Calculated properties

delta1-MoN by PBE → density of states within about 0.2 eV of the Fermi level 0.559 states/eV per atom, mean Fermi velocity 6.132 10⁵ m/s
C2NbV in Fd-3m, #227 by PBE (remark: doubtful: it includes the strain energy of another functional's geometry) → energy relative to the R-3m order 0.555 meV/atom
C2FeLiO6 in R32, #155 by LDA → magnetic moment 0.48 μB per atom
ordered W0.5Mo0.5S2 in P-6m2, #187, under an applied pressure of 0.5 GPa by LDA → calculated band gap 0.73 eV; vs measured: W0.5Mo0.5S2 (alloy, P63/mmc) at ambient pressure: band gap 1.4 eV (photoluminescence at ambient conditions)
Au2CuSn3 in C2/m, #12, (100) in-plane biaxial strain of -3.6% by PET-MAD-S 1.6 (machine-learned potential) → volume 20.8 Å³ per atom
Mg2O3Zn in P-6m2, #187, (0001) in-plane biaxial strain of +0.5% by HSE06@PBE → calculated band gap 3.66 eV
fresnoite (Ba2O8Si2Ti), (001) in-plane biaxial strain of +4.5% by r2SCAN → volume 15.3 Å³ per atom; vs measured: unstrained Ba2O8Si2Ti (P4bm): volume 16.17 Å³/atom (diffraction)
AlB4InMn4 in Cmmm, #65 by AM05 (remark: doubtful: it includes the strain energy of another functional's geometry) → formation energy -0.25 eV per atom